Formula	Space group	Case	Functional	Remark	Result	lab value
SmHf2Rh3	P4/mmm	-	GGA-PBEsol	-	B_0 151 GPa	-
Zn2Ge3O8	P4332	neutral V_O	r²SCAN	-	ΔM_tot per vacancy 0.00 μB	-
TmAuAl2	Cmcm	(130) surface	r²SCAN	-	E_surf 1.38 J m⁻²	-
Na4Ni5O10	P-1	(2-21) surface	r2SCAN+U	-	adsorption energy of H2O at a cation site -0.78 eV; adsorption energy of NH3 at a cation site -0.50 eV; adsorption energy difference (H2O minus NH3) at a metal or metalloid cation site -0.28 eV	-
Ag4In3Sb(SeO4)8	C2/m	-	r2SCANh	-	heat of formation -0.84 eV atom⁻¹	-
Co8Ni3	C2/m	(401) surface	r²SCAN	-	E_surf 2.52 J m⁻²	-
Pb2TeSe	R-3m	-	HSE	-	theoretical lowest direct bandgap 0.95 eV; theoretical band-gap energy (incl. SOC) 0.21 eV	PbSe0.5Te0.5 (alloy, Fm-3m): band gap 0.3 eV (300 K, optical gap)
zinc-blende HgSe	F-43m	-	HSEsol	-	net magnetic moment μ 0.00 Bohr magnetons per atom	-
Na2ZrNbSi2O8(PO4)	Cc	-	r²SCAN	-	electron polaron level below the CBM 1.93 eV; electron self-trapping energy 0.93 eV; depth of the self-trapped electron level on Nb 1.93 eV	-
CaLa2SnO6(01-12) slab	R-3	-	r²SCAN	-	E_surf 1.23 J m⁻²	-
V2Mo2C3	C2/m	-	r²SCAN	-	B_0 254 GPa	-
Sr2O(CN2)	R-3m	(10-14)-oriented surface	band alignment in G0W0 (on r2SCAN's bands)	-	G₀W₀ ionisation potential (IP) 5.70 eV; electron affinity χ of the lowest-energy surface from G_0W_0 -0.18 eV	-
Sr5Cd3	I4/mcm	-	r2SCANh	the magnetic order is undecided	net magnetic moment μ 0.02 Bohr magnetons per atom	-
Sr15AgCu8O24	C2	-	r2SCAN+U	-	B_0 105 GPa	-
RhIr7	Fm-3m	-	a learned potential, in random cells that it relaxed and DFT didn't	-	ordering energy from a machine-learning potential, with cells relaxed by the potential rather than by DFT -2 meV atom⁻¹	-
Ta2GaN	P63/mmc	Si at infinite dilution	r²SCAN	-	solution energy of Si 0.30 eV; Si solution enthalpy at saturation 1.28 eV; relaxation volume of the Si solute -1.9 Å3	-
RbPdCd3	R-3m	-	r2SCAN+rVV10	-	density ρ 6.29 g/cm3; signed distance to the hull of all other phases (positive above) 68 meV atom⁻¹; cohesion energy 2.02 eV atom⁻¹; N(E_F) 0.40 per eV per atom	-
MoP2O7	C2	-	r2SCAN+U	-	heat of formation -2.33 eV atom⁻¹	-
Sr3Rh2O7	Pbcn	-	r²SCAN	-	density ρ 6.15 g/cm3; signed distance to the hull of all other phases (positive above) 10 meV atom⁻¹; cohesion energy 5.05 eV atom⁻¹; N(E_F) 0.37 per eV per atom	-
Ba3Sn2O7	I4/mmm	-	r2SCAN (on a learned potential's structures, which DFT didn't relax again where its forces were small, with any size correction from that potential's own relaxations)	-	oxygen vacancy migration energy for three-dimensional diffusion 2.44 eV	-
SrRh6Sb4	P-6m2	-	r²SCAN	-	modulus of rigidity (G) 56 GPa; elastic modulus (E) 150 GPa	-
SrSiN2	P21/c	(100) surface	r2SCAN+rVV10	-	E_surf 0.84 J m⁻²	-
Ca32Ti7TaN32	P1	(1-10) surface	r²SCAN	-	E_surf 0.95 J m⁻²	-
FeCo4(310) slab	I4/m	-	RPBE	-	RPBE adsorption energy of O -0.349 eV	-